Calculated properties

| formula | symmetry | case | theory | V/N [A^3/atom] | measured |
|---|---|---|---|---|---|
| Li10SiP2S12 | P1 | - | HSE | 19.5 | - |
| Ca8Mn3N8 | C2/m | - | r²SCAN | 16.1 | - |
| LiLaTl | P-6m2 | - | r²SCAN | 27.0 | - |
| NaLa(CO3)2 | Pmc21 | - | HSE | 13.1 | - |
| γ-titanium monoaluminide | P4/mmm | no spin | r2SCAN+rVV10 | 16.0 | - |
| HoPt3 | Pm-3m | - | r²SCAN | 16.9 | volume 16.78 Å³/atom (diffraction) |
| K2PdC2 | P-3m1 | - | HSE | 24.2 | - |
| PbNi2F6 | P-31m | - | r2SCAN+U | 14.2 | - |
| Sr7Mn4GeSb4O24 | P1 | - | r²SCAN | 12.5 | - |
| NaGdCoWO6 | P21 | - | r²SCAN | 11.6 | - |
| BaSn2Br6 | P-31m | - | HSE06+D3 | 36.9 | - |
| La2Ni2Cd | Cmmm | - | r²SCAN | 23.0 | - |
| paramontroseite vanadium(IV) oxide | - | - | HSE | 10.7 | volume 11.21 Å³/atom (diffraction) |
| K2SrP4O12 | I-4 | - | r²SCAN | 14.8 | volume 14.83 Å³/atom (diffraction) |
| Sc4AsS2 | Pnma | - | r²SCAN | 19.0 | - |
| dirubidium tungstate | C2/m | - | r2SCAN+rVV10 | 19.8 | volume 20.38 Å³/atom (diffraction) |
| BaBS3 | P21/c | - | r2SCAN+rVV10 | 25.1 | - |
| Ag2HgSnTe2S2 | C2 | - | r2SCAN+rVV10 | 28.4 | - |
| gruzdevite (Cu6Hg3Sb4S12) | - | - | r²SCAN | 21.8 | - |
| ordered CuGaTeSe0.0625S0.9375 | P1 | - | r2SCANh | 22.7 | - |
| SrIn2 | P63/mmc | - | r2SCAN+rVV10 | 29.2 | - |
| Zr4Pd2N | Fd-3m | no spin | r²SCAN | 17.4 | - |
| 1T-PdSe2 | P-3m1 | - | r²SCAN | 20.5 | PdSe2 (Pbca): volume 21.20 Å³/atom (diffraction) |
| Ba8Sr23TiO32 | Pmmm | - | PBE0 | 18.0 | - |
| NbRh | P2/m | - | r²SCAN | 15.7 | NbRh (P4/mmm): volume 15.38 Å³/atom (diffraction) |
| SrAu11Tl | C2/m | - | r²SCAN | 20.2 | - |
| Ca2ZnGe | P21/m | - | r²SCAN | 24.9 | - |
| MgHg12Cd11O24 | C2/m | - | r2SCANh | 15.9 | - |
| Si2Te | Pmmn | - | r2SCAN+rVV10 | 25.1 | - |
| Ag2ZnSnS4 | I-42m | - | HSE | 23.2 | - |
| Ra3Ga5 | P63/mmc | - | r²SCAN | 29.8 | - |
| Nb3MoRu | Cmcm | - | r²SCAN | 16.6 | - |